How well do first-principles methods describe GdSn3 (Pm-3m)?

Volume. Calculations give 26.02 Å³/atom with DFT-r2SCAN and 26.51 Å³/atom with DFT-PBE. Experiment gives 25.46 Å³/atom (diffraction).

Formation energy. Calculations give -0.42 eV/atom with DFT-r2SCAN and -0.48 eV/atom with DFT-PBE. In the lab it is -49.65 kcal/mol, or -0.5383 eV/atom (formation enthalpy, AuCu3 type) and -48.78 kcal/mol, or -0.5288 eV/atom (formation enthalpy, AuCu3 type, 298 K, DTA).